First-principles data

r2SCAN+rVV10 gives Al₈Hg₆PbTe₂₀ [I4̄, No. 82] a volume of 32.8 Å³/atom.

DFT-r2SCAN gives Hf3Ni2Ge3 [Cmcm] a volume of 15.9 Å³/atom.

DFT-r2SCAN gives zinc metavanadate (ZnV₂O₆) [C2/m, No. 12] a volume of 11.9 Å³/atom. Experimentally, ZnV2O6 (C2) has a volume of 11.07 Å³/atom (diffraction).

DFT-HSE06 gives LaAc3O3(O2)3 [R3c] a volume of 15.3 Å³/atom.

DFT-r2SCAN predicts that DyCo2B2 [I4/mmm] has a volume of 11.6 Å³/atom.

DFT-r2SCAN predicts that CoNi9 [P21] has a volume of 10.6 Å³/atom.

DFT-PBEsol gives Hf₅Y₂La₃N₁₀ [C2/m, No. 12] a volume of 13.5 Å³/atom.

DFT-r2SCAN predicts that PbZrO3 [Pbam] has a volume of 14.4 Å³/atom. When PbZrO3 (Pbam) is measured, the volume is 14.27 Å³/atom (100 K, diffraction).

r2SCAN+rVV10 predicts that Ga3SbS6 [R3] has a volume of 24.4 Å³/atom.

r2SCAN+rVV10 gives MnTh2N3 [Immm] a volume of 14.3 Å³/atom.

DFT-r2SCAN predicts that Sc2ZrN3 [P63/mmc] has a volume of 11.6 Å³/atom.

r2SCAN+rVV10 gives HgRb₂Se₂ [I4/mmm, No. 139] a volume of 40.9 Å³/atom.

DFT-r2SCAN predicts that SrAs [Immm, No. 71] has a volume of 32.8 Å³/atom.

DFT-r2SCAN predicts that MgCa₃Li₆P₂N₈ [P1, No. 1] has a volume of 10.8 Å³/atom.

r2SCAN+rVV10 predicts that Ba₄As₂Te [I4̄2d, No. 122] has a volume of 36.6 Å³/atom.

DFT-r2SCAN predicts that Nb₂₉Se₆S₄ [C2/m, No. 12] has a volume of 19.0 Å³/atom.

HSEsol predicts that In₆Ag₇TlCs₁₄Cl₄₂ [R3̄, No. 148] has a volume of 28.2 Å³/atom.

DFT-r2SCAN gives Pt₂Ti₇C₆ [P3̄m1, No. 164] a volume of 11.3 Å³/atom.

r2SCAN+rVV10 predicts that Re₂TlO₈ [P1̄, No. 2] has a volume of 16.6 Å³/atom.

r2SCAN+rVV10 predicts that MoSn₃₀KSe₃₂ [P1, No. 1] has a volume of 27.1 Å³/atom.

r2SCAN+rVV10 predicts that Na2SnS3 [C2/m] has a volume of 20.8 Å³/atom.

DFT-r2SCAN predicts that ordered In₀.₂₅Ga₀.₇₅N [Pmn2₁, No. 31] has a volume of 12.3 Å³/atom.

DFT-r2SCAN gives GaNi₂Si₂ [I4/mmm, No. 139] a volume of 12.3 Å³/atom.

DFT-PBEsol predicts that Mg₂₃Ca₆ [Fm3̄m, No. 225] has a volume of 26.1 Å³/atom.

DFT-r2SCAN gives RbSc15O4 [P-6m2] a volume of 20.7 Å³/atom.

r2SCAN+rVV10 predicts that Zn3TiGe2O9 [P-3] has a volume of 10.0 Å³/atom.

DFT-r2SCAN predicts that Ra5Hf12N18 [P-31m] has a volume of 14.9 Å³/atom.

r2SCAN+rVV10 predicts that Tl3SbS3 [R3m] has a volume of 27.6 Å³/atom.

DFT-r2SCAN gives AgTeO3 [P21/m] a volume of 13.8 Å³/atom.

r2SCAN+rVV10 predicts that AgHgCdTe3 [P-1] has a volume of 30.0 Å³/atom.

r2SCAN+rVV10 gives FeSb8(BF4)7F36 [Pm] a volume of 12.8 Å³/atom.

DFT-r2SCAN predicts that Sn₂KCsO₃ [R32, No. 155] has a volume of 24.5 Å³/atom.